First-principles data

Within first-order quasi-harmonic phonons in HSE06 (with r²SCAN's k-mesh correction), α-zinc diphosphide is found to have a quasi-harmonic atomic volume at 300 K (HSE06) of 20.16 Å³ per atom and a fraction of the positive contribution to thermal expansion canceled by modes with negative Grüneisen parameters at 300 K (HSE06) of 1 %. In the lab, it shows a volume of 19.82 Å³/atom (diffraction).